First-principles data

Q: What does LDA give for tetragonal intermetallic Ta$_{3}$Ru (P4/mmm, No. 123)?
A: The average DOS within approximately ±0.2 eV of the Fermi level is 0.470 states/eV per atom and the average band velocity magnitude at E$_{F}$ is 5.305 10⁵ m/s.

Task: estimate the r²SCAN+rVV10 result for massicot (lead(II) oxide) (+1.2% biaxial strain in the (100) plane).
Answer: theoretical smallest direct gap 2.663 eV
Experimentally, unstrained PbO (P4/nmm) has a smallest direct gap of 2.84 eV (300 K, optical absorption).

Task: estimate the r2SCAN result for Cs2CeI6 (P-3m1).
Answer: Voigt–Reuss–Hill shear modulus 3.45 GPa, aggregate Young's modulus Y (VRH) 9.26 GPa, elastic stiffness c11 19.57 GPa, elastic stiffness c12 6.92 GPa and elastic stiffness c13 4.61 GPa

Q: What does PET-OMat-S (machine-learned potential) give for NiCo3Al4 (P4/mmm)?
A: The E$_{f}$ is -0.61 eV per atom.

Task: estimate the r2SCAN result for Ta2CN (P-3m1).
Answer: mean atomic volume 10.9 Å^3/atom

Q: What does MACE-MPA-0 (machine-learned potential) give for monoclinic intermetallic PtCoSn (C2/m, No. 12)?
A: The mean atomic volume is 15.7 Å^3/atom.

Q: What does HSE06 give for Y₄N₂STeSe (P-1, No. 2) (P-1 ordering, 60% unlike pairs)?
A: The ΔE relative to the Cm configuration is 5.313 meV atom⁻¹.

Task: estimate the r2SCAN result for cubic Cu$_{3}$AsS$_{4}$ (P$\bar{4}$3m, No. 215) (+1% biaxial strain in the (111) plane).
Answer: cell length a 5.280 angstrom, mass density 4.443 g cm⁻³, mean distance to the closest neighbouring atom 2.276 angstrom, shortest bond length from S to its first coordination sphere 2.273 angstrom, longest S–neighbour distance in the first coordination sphere 2.314 angstrom and (111) out-of-plane strain -0.760 %
Measurements on unstrained Cu3AsS4 (enargite, Pmn21) find a density of 4.5 g/cm³ (specific gravity).

Task: estimate the HLE16 result for C2H6N10O2 (P-1) (at 1.5 GPa) (remark: doubtful).
Answer: harmonic mean of the directional hole effective masses 6.305 m_e

Task: estimate the LDA result for SnSO3 (P21/m) (remark: doubtful: the cell is unstable against strain in DFT).
Answer: bulk modulus B$_{0}$ 75 GPa

Q: What does PBEsol give for LiCuBi2Se4 (P2/m)?
A: The E$_{f}$ is -0.45 eV per atom.

Q: What does SevenNet-0 (machine-learned potential) give for Na2ScTiSe4 (P2/m)?
A: The Voigt–Reuss–Hill shear modulus is 22.22 GPa, the aggregate Young's modulus Y (VRH) is 57.35 GPa, the Poisson's ratio from the Hill-averaged bulk and shear moduli is 0.290, the aggregate compressional wave velocity V$_{P}$ is 4.231 km/s, the S-wave velocity of the polycrystalline material is 2.299 km/s and the Θ$_{D}$ (elastic) is 270.7 K.

Q: What does PBEsol give for tetragonal intermetallic ZnSc$_{2}$Zr (P4/mmm, No. 123)?
A: The average DOS within approximately ±0.2 eV of the Fermi level is 1.044 states/eV per atom and the average band velocity magnitude at E$_{F}$ is 2.334 10⁵ m/s.

Q: What does PBEsol give for triclinic LiMnPO$_{5}$ (P$\bar{1}$, No. 2)?
A: The E$_{f}$ is -2.14 eV per atom.

Task: estimate the r2SCAN result for tetragonal ordered Sn$_{0.5}$Si$_{0.5}$As (I$\bar{4}$2d, No. 122).
Answer: mass density 5.060 g cm⁻³, mean distance to the closest neighbouring atom 2.504 angstrom, cell length a 6.798 angstrom, unit cell dimension c 8.426 angstrom and mean distance between the tin site and the 4 closest atoms 2.930 angstrom

Task: estimate the HSE06 result for SrS3 (Aea2) (+1.2% biaxial strain in the (001) plane).
Answer: theoretical smallest direct gap 2.194 eV, harmonic mean of the directional hole effective masses 0.748 m_e, energy difference ΔE with respect to the unstrained lattice 1.009 meV atom⁻¹ and avg. in-plane stress (+ = tension) 0.614 GPa

Q: What does PET-OMat-S (machine-learned potential) give for rhombohedral intermetallic TiWCo$_{9}$Cu (R3m, No. 160) (-0.75% uniaxial strain along [1-100])?
A: The energy difference ΔE with respect to the unstrained lattice is 0.477 meV atom⁻¹ and the uniaxial tensile stress (negative in compression) is -1.783 GPa.

Task: estimate the LAK result for Sc3CoAg2 (P4/mmm) (+1.5% biaxial strain in the (001) plane).
Answer: average DOS within approximately ±0.2 eV of the Fermi level 0.580 states/eV per atom, spin polarization near E$_{F}$ 13.69 % and largest single-site spin moment (m$_{max}$) 1.489 Bohr magnetons

Task: estimate the r²SCAN+D3(BJ) result for C6H4BCl3N2Se (C2/m) (at 6 GPa).
Answer: lowest zone-center optical phonon frequency (negative if imaginary) 74.79 cm⁻¹

Q: What does PBEsol give for triclinic intermetallic Li$_{7}$In (P$\bar{1}$, No. 2)?
A: The E$_{f}$ is -0.14 eV per atom.

Q: What does DD-RSH-CAM give for rhombohedral strontium scandium hafnium oxide (SrSc$_{2}$HfO$_{6}$) (R$\bar{3}$, No. 148)?
A: The theoretical smallest direct gap is 7.677 eV.

Task: estimate the r2SCAN result for triclinic vanadium oxide (V$_{9}$O$_{17}$) (P$\bar{1}$, No. 2) (+1.5% biaxial strain in the (001) plane).
Answer: cell length a 5.488 angstrom, b-axis length 7.098 angstrom, unit cell dimension c 14.35 angstrom, mass density 4.636 g cm⁻³ and (001) out-of-plane strain -1.103 %
Experimentally, V9O17 (P-1) has a = 5.422, b = 7.014, c = 14.525 Å (single crystal, single-crystal X-ray diffraction, on the paper's own axes).

Q: What does PBEsol give for NiTl2F6 (P-3m1)?
A: The Voigt–Reuss–Hill shear modulus is 9.75 GPa, the aggregate Young's modulus Y (VRH) is 26.42 GPa, the elastic stiffness c11 is 57.67 GPa, the elastic stiffness c12 is 29.12 GPa and the elastic stiffness c13 is 17.23 GPa.

Task: estimate the PBEsol result for rhombohedral ordered Hg$_{0.5}$Zn$_{0.5}$S (R3m, No. 160).
Answer: cell length a 3.956 angstrom, unit cell dimension c 19.66 angstrom, mass density 6.170 g cm⁻³ and mean distance to the closest neighbouring atom 2.376 angstrom

Task: estimate the r2SCAN result for hexagonal gadolinia (-1.6% biaxial strain in the (11-20) plane).
Answer: harmonic mean of the directional hole effective masses 1.021 m_e and largest single-site spin moment (m$_{max}$) 6.749 Bohr magnetons

Q: What does PBEsol give for rhombohedral indium gallium aluminum phosphide (In$_{2}$Ga$_{4}$AlP$_{7}$) (R3m, No. 160) (at 3 GPa)?
A: The theoretical smallest direct gap is 1.213 eV.

Task: estimate the rVV10 result for orthorhombic C$_{4}$H$_{16}$Cl$_{6}$N$_{2}$Pt (Immm, No. 71).
Answer: mean atomic volume 13.2 Å^3/atom

Task: estimate the r2SCAN result for CaAg2GeS3Se (P21).
Answer: mean atomic volume 23.9 Å^3/atom

Q: What does r²SCAN+SOC give for MoAs (Cmcm)?
A: The mean atomic volume is 15.8 Å^3/atom.

Task: estimate the r2SCAN result for triclinic CuGaClBr$_{3}$ (P1, No. 1).
Answer: Θ$_{D}$ (elastic) 141.6 K

Q: What does MACE-MPA-0+D3(BJ) (machine-learned potential) give for hexagonal RbInAsH (P6$_{3}$mc, No. 186)?
A: The Voigt–Reuss–Hill shear modulus is 16.80 GPa, the aggregate Young's modulus Y (VRH) is 42.38 GPa, the elastic stiffness c11 is 59.95 GPa, the elastic stiffness c12 is 26.21 GPa, the elastic stiffness c13 is 17.90 GPa and the elastic stiffness c33 is 35.42 GPa.

Q: What does HSE12s give for tetragonal magnesium cadmium zinc telluride (Mg$_{3}$Cd$_{2}$ZnTe$_{6}$) (P$\bar{4}$m2, No. 115) (+1.5% uniaxial strain along [001], other dimensions held)?
A: The theoretical smallest direct gap is 2.325 eV.